We ran HSE06 hybrid DFT on tetragonal HgZn3Se4 (I-42m) and found that its cell volume per atom is 25 Å3/atom.
When triclinic Cu2CdGeSe2Te2 (P1) (ordered, space group P1, 50% unlike pairs) is calculated with r2SCAN meta-GGA, the cell volume per atom is 26 Å3/atom.
We ran GGA-PBEsol on monoclinic Sn3Si2GeN8 (Cm) (under 10 GPa pressure) and found that its cell volume per atom is 11 Å3/atom.
We ran r2SCAN meta-GGA on orthorhombic Ti3Nb2Ru3 (Cmmm) and found that its cell volume per atom is 15 Å3/atom.
We ran r2SCAN meta-GGA on tetragonal VZnBi (I4/mmm) and found that its cell volume per atom is 19 Å3/atom.
We ran r2SCAN+D3(BJ) on trigonal TaRe2S4Se2 (P3m1) and found that its cell volume per atom is 20 Å3/atom.
We ran r2SCAN meta-GGA on orthorhombic SrMgSn2Se4 (Cmmm) (+1.5% (100) biaxial strain) and found that its cell volume per atom is 27 Å3/atom.
When trigonal W2SSe2Te (P3m1) (+1.6% (0001) biaxial strain) is calculated with r2SCAN+D3(BJ), the cell volume per atom is 22 Å3/atom.
When rhombohedral In5N2P2Sb (R3m) (under 3 GPa pressure) is calculated with r2SCAN meta-GGA, the cell volume per atom is 22 Å3/atom.
We ran r2SCAN meta-GGA on monoclinic Ag2HfSe3 (C2/m) and found that its cell volume per atom is 24 Å3/atom.
We ran r2SCAN+D3(BJ)-ATM on triclinic C4H5N3O2 (P1) (under 4 GPa pressure) and found that its cell volume per atom is 8 Å3/atom. As measured, C4H5N3O2 (P1) at ambient pressure has a volume of 9.69 Å³/atom (105 K, diffraction).
We ran r2SCAN meta-GGA on monoclinic SnGa4S7 (Pc) and found that its cell volume per atom is 23 Å3/atom. Experiment gives it a volume of 22.91 Å³/atom (293 K, diffraction).